Compound  Space group  Method  Volume [Å³/atom]  experimental value
Ti₈N₇  P4₃32  r2SCAN  10.1  -
BiO(AsO₄)  C2/c  r²SCAN+rVV10  14.6  -
KFe₁₂Ge₆  P-62m  r2SCAN  15.4  -
h-BN-type ZnO  P6₃/mmc  HSEsol  11.1  ZnO (P63mc): volume = 11.80 Å³/atom (diffraction)
Ba₁₅Cu₈CdW₈O₄₈  P-4m2  r²SCAN+U  13.4  -
ReOs₃  P6₃/mmc  r2SCAN  14.2  -
Mo₁₆N₂₁  P-62m  r2SCAN  10.1  -
Ba4In7AlTe16  Pm  r²SCAN+rVV10  37.6  -
Cs₆Ag₃Ta₂SbTe₁₂  Fddd  r²SCANh  42.6  -
La₄₇Ni₁₅ZnC  Cm  r2SCAN  30.1  -
Ti₅C₄N  Cmcm  r2SCAN  10.0  -
BiV₃O₉  P2₁  r2SCAN  15.9  -
Er₈Os₅Cu₃  Pm-3m  r2SCAN  19.1  -
AgCu₆O₈  Pmn2₁  r2SCAN  11.8  -
Re₁₀OsC₃N₂  P-6m2  r2SCAN  11.6  -
CsMoReO₇  Cc  r²SCAN+U+rVV10  15.6  -
RbInTeSe  Fmmm  r²SCAN+rVV10  33.1  -
KRu₄Ga₂As₂  I4/mmm  r²SCAN+rVV10  17.5  -
SrB12O19  Pmn21  r2SCAN  7.8  -
Pd₁₅Te₄  I-43d  r2SCAN  16.6  -
ScHf₂N₃  P-3m1  r2SCAN  11.5  -
V₃Mo₂O₁₂  Pbcn  r2SCAN  15.8  -
K3NaZr2Te6  C2/m  r²SCAN+rVV10  33.3  -
RbBa₇Hf₈N₁₆  Amm2  r2SCAN  18.0  -
WTe₂  P-62c  r²SCAN+D4  27.2  -
Ni2Pd4GaSi5  P21  r2SCAN  13.9  -
olivine-type CaYGaO₄  -  HSE06  14.1  -
SrRh  Pnma  r2SCAN  27.4  -
AgAl₂Br₈  C2/m  r²SCAN+rVV10  31.4  -
V₅WO₁₂  Cmmm  r2SCAN  10.1  -
Sc₅Zr₅N₄  P-3m1  r2SCAN  16.6  -
SrZr(BO₃)₂  R-3  r2SCAN  12.2  -